| compound | space group | measured | method | cell volume per atom [Å3/atom] |
|---|---|---|---|---|
| NbS2Ta | P-6m2 | - | r2SCAN meta-GGA | 15 |
| F6MnNb | Fm-3m | F6MnNb (R-3): volume 15.07 Å³/atom (4 K, diffraction) | GGA-PBE | 17 |
| CoNiSe2Tl | P4/nmm | - | r2SCAN meta-GGA | 21 |
| LiSeTeY | C2/m | - | HSE06 hybrid DFT | 28 |